HSE gives BaSr3Ti2Ge2O12 (P4/mmm, tetragonal) a calculated direct band gap of 3.35 eV and a calculated energy gap including spin-orbit interaction of 2.95 eV. HSE predicts that AgAlSnSe4 (I-4, tetragonal) has a calculated direct band gap of 2.16 eV and a decomposition energy (negative if stable) of -2 meV/atom. HSE gives Na2ZnNiO4 (P2/m, monoclinic) a calculated direct band gap of 1.30 eV. HSE gives AgIn3As2Te2 (P-4m2, tetragonal) a calculated direct band gap of 0.42 eV and a calculated energy gap including spin-orbit interaction of 0.25 eV. r²SCAN predicts that BaV2WO6 (P-62m, hexagonal) has a calculated direct band gap of 1.01 eV. HSE predicts that pyrochlore Dy2Mn2O7 (remark: 4f levels left out) has a calculated direct band gap of 2.68 eV. HSE predicts that In5Al7S18 (P1, triclinic) has a calculated direct band gap of 3.60 eV, a D_calc of 3.14 g/cm^3 and a decomposition energy (negative if stable) of 4 meV/atom. HSE gives CaGe2S5 (Cmce) a calculated direct band gap of 3.10 eV. HSE predicts that Lu2HfSnS6 (Pmc21) has a calculated direct band gap of 1.11 eV. r2SCANh gives Li2MnTiO4 (P4122, tetragonal) a calculated direct band gap of 2.63 eV, a D_calc of 3.96 g/cm^3 and a decomposition energy (negative if stable) of 39 meV/atom. HSE predicts that zircon-type NbBO4 has a calculated direct band gap of 4.27 eV. HSE gives ZnBe(CN2)2 (I-42d, tetragonal) a calculated direct band gap of 4.80 eV. HSE predicts that ZnPSe2S (P-1, triclinic) has a calculated direct band gap of 3.34 eV, a D_calc of 3.57 g/cm^3 and a decomposition energy (negative if stable) of 8 meV/atom. HSE predicts that Ca2HfTiO6 (R3) has a calculated direct band gap of 5.05 eV. HSE gives Pb2Sn5O14 (P42/mnm, tetragonal) a calculated direct band gap of 1.76 eV and a calculated energy gap including spin-orbit interaction of 1.79 eV. HSE predicts that FrLi3Al8Sb4Te8 (I-4m2, tetragonal) has a calculated direct band gap of 1.77 eV and a calculated energy gap including spin-orbit interaction of 1.60 eV. HSE gives cubic BN a calculated direct band gap of 10.65 eV, a D_calc of 3.54 g/cm^3 and a decomposition energy (negative if stable) of 41 meV/atom. When it is measured, the density is 3.45 g/cm³ (zincblende, 298 K). When BN (hexagonal (layered), P63/mmc) is measured, the smallest direct gap is 6.42 eV (film, 300 K, photocurrent excitation spectroscopy). r2SCANh gives KZr2N3 (I4/mmm, tetragonal) a calculated direct band gap of 2.20 eV, a calculated energy gap including spin-orbit interaction of 2.16 eV, a D_calc of 4.65 g/cm^3 and a decomposition energy (negative if stable) of -116 meV/atom. HSE06+D3 predicts that Hg2CdGa2Sn6I14Br2Cl8 (P-1, triclinic) has a calculated direct band gap of 2.52 eV and a D_calc of 4.93 g/cm^3. HSE predicts that AsSeF (Pmn21, orthorhombic) has a calculated direct band gap of 2.79 eV and a calculated energy gap including spin-orbit interaction of 2.55 eV. HSE predicts that Hg3ZnTe4 (I-42m, tetragonal) has a calculated direct band gap of 0.47 eV and a calculated energy gap including spin-orbit interaction of 0.17 eV. HSE gives NaSH (P4/nmm, tetragonal) a calculated direct band gap of 4.37 eV. HSE06+D3 predicts that W3O8(SO4) (P21, monoclinic) has a calculated direct band gap of 2.87 eV, a calculated energy gap including spin-orbit interaction of 2.84 eV, a D_calc of 6.07 g/cm^3 and a decomposition energy (negative if stable) of 58 meV/atom. r2SCAN+rVV10 gives AgBe2AlTe4 (I-42m) a calculated direct band gap of 2.28 eV. HSE predicts that NaBiSiO5 (P-1, triclinic) has a calculated direct band gap of 2.71 eV. r²SCAN predicts that K2Ti3O6 (P21/m, monoclinic) has a calculated direct band gap of 0.16 eV. HSE predicts that DyLuCu2O4 (P2/m, monoclinic) (remark: 4f levels left out) has a calculated direct band gap of 3.89 eV. HSE predicts that Cs3Cu3Sb2O8 (R-3m) has a calculated direct band gap of 2.92 eV and a calculated energy gap including spin-orbit interaction of 2.90 eV. HSE predicts that ScCrO3 (R3c, rhombohedral) has a calculated direct band gap of 4.62 eV, a D_calc of 4.59 g/cm^3 and a decomposition energy (negative if stable) of 40 meV/atom. HSE gives IrBe4Al (F-43m, cubic) a calculated direct band gap of 1.42 eV and a calculated energy gap including spin-orbit interaction of 1.05 eV. HSE gives Hf2ReN5 (Pnnm, orthorhombic) a calculated direct band gap of 2.91 eV and a calculated energy gap including spin-orbit interaction of 2.80 eV. HSE predicts that RbBiO3 (R-3) has a calculated direct band gap of 2.68 eV and a calculated energy gap including spin-orbit interaction of 2.57 eV.